At the N12 level, orthorhombic CoGeSi (space group Pnma, No. 62) (+2% uniaxial strain along [010]) shows a volume of 13.4 Å³/atom.
According to PBEsol, tetragonal C5TaTi4 (space group I4/m, No. 87) (at 15 GPa) has a volume of 9.7 Å³/atom.
According to PBEsol, hexagonal CMgN2 (space group P63/mmc, No. 194) has a volume of 10.8 Å³/atom.
According to r²SCAN+D3(BJ), hexagonal NbS2 (space group P63/mmc, No. 194) has a volume of 19.1 Å³/atom.
Experiment gives Br (Cmce) at ambient pressure a volume of 31.89 Å³/atom (5 K, diffraction). At the PBEsol+D3(BJ) level, monoclinic Br (space group C2/m, No. 12) (at 2 GPa) shows a volume of 26.3 Å³/atom.
According to HSE06, trigonal ordered Cs0.5Li0.5Te0.5Se0.5 (space group P3m1, No. 156) has a volume of 37.0 Å³/atom.
At the PBEsol level, tetragonal FrRb2Te4V (space group I-42m, No. 121) shows a volume of 42.4 Å³/atom.
According to PBEsol, trigonal Co3Mo2 (space group P3m1, No. 156) (at 12 GPa) has a volume of 11.9 Å³/atom.
According to PET-OMat-S (machine-learned potential), monoclinic Al2Mo2TaW3 (space group C2, No. 5) (-1% biaxial strain in the (001) plane) has a volume of 15.6 Å³/atom.
Experiment gives BCo2 (I4/mcm) at ambient pressure a volume of 8.85 Å³/atom (diffraction). According to HSE12s, tetragonal BCo2 (space group I4/mcm, No. 140) (at 2.5 GPa) (remark: doubtful: the cell isn't fully relaxed) has a volume of 9.2 Å³/atom.
According to rev-vdW-DF2, Mo2ZrSnS8 (space group P2/m) has a volume of 20.2 Å³/atom.
At the r²SCAN+rVV10 level, monoclinic MnPt2Se6 (space group C2/m, No. 12) (spins alternating (001) planes) shows a volume of 22.4 Å³/atom.